Computed values

Compound & Space group & System & Functional & Result & experimental value \\
\hline
PbCd$_3$SSe$_3$ & Pmm2 & neutral lead antisite on the sulfur site (PbS), 32-atom cell & DD-r2SCANH & computed widest gap in the density of states around E$_F$ 1.575 eV; computed gap between the highest occupied and lowest unoccupied levels 1.575 eV & - \\
ordered GaTe$_{0.5}$S$_{0.5}$ & - & zinc dopant on a gallium site (ZnGa) (next to 1 Ga, 1 S and 2 Te) in a sheet, 1 in 16 & HSE & computed widest gap in the density of states around E$_F$ 1.120 eV; computed gap between the highest occupied and lowest unoccupied levels 0.651 eV; net magnetic moment of the simulation cell (spin only) 1 μ_B; maximum spin magnetic moment on a single atom 0.117 μ_B & - \\
sodium tetrabromogallate & Pnma & neutral gallium antisite on the sodium site (GaNa), 24-atom cell & DFT-LDA & computed widest gap in the density of states around E$_F$ 2.862 eV; computed gap between the highest occupied and lowest unoccupied levels 2.862 eV & - \\
silver indium telluride & Pna2$_1$ & zinc dopant on an indium site (ZnIn), 1 in 8 & HSE & computed widest gap in the density of states around E$_F$ 1.044 eV; computed gap between the highest occupied and lowest unoccupied levels 0.000 eV & undoped AgInTe2 (I-42d): band gap 0.96 eV \\
YCu$_3$Se$_3$ & R-3 & nickel dopant on a copper site (NiCu), 1 in 12 & r²SCAN & computed widest gap in the density of states around E$_F$ 0.622 eV; computed gap between the highest occupied and lowest unoccupied levels 0.274 eV & undoped YCu3Se3 (trigonal, P-3): band gap 0.88 eV (thermal gap from conductivity) \\
ordered Mg$_{0.25}$Cd$_{0.5}$Zn$_{0.25}$Se & P-42m & neutral magnesium antisite on the zinc site (MgZn), 32-atom cell & HSE & computed widest gap in the density of states around E$_F$ 2.210 eV; computed gap between the highest occupied and lowest unoccupied levels 2.210 eV & - \\
Tl$_2$CuAsO$_4$ & P2$_1$ & neutral thallium vacancy defect (VTl) (4-fold site), 32-atom cell & HSE & computed widest gap in the density of states around E$_F$ 2.313 eV; computed gap between the highest occupied and lowest unoccupied levels 0.398 eV; net magnetic moment of the simulation cell (spin only) 1 μ_B; maximum spin magnetic moment on a single atom 0.399 μ_B & - \\
tetragonal zircon bismuth vanadate & I4$_1$/amd & silver dopant on a vanadium site (Ag$_{V}$), 1 in 6 & HSE & computed widest gap in the density of states around E$_F$ 1.573 eV; computed gap between the highest occupied and lowest unoccupied levels 0.000 eV; maximum spin magnetic moment on a single atom 0.546 μ_B & - \\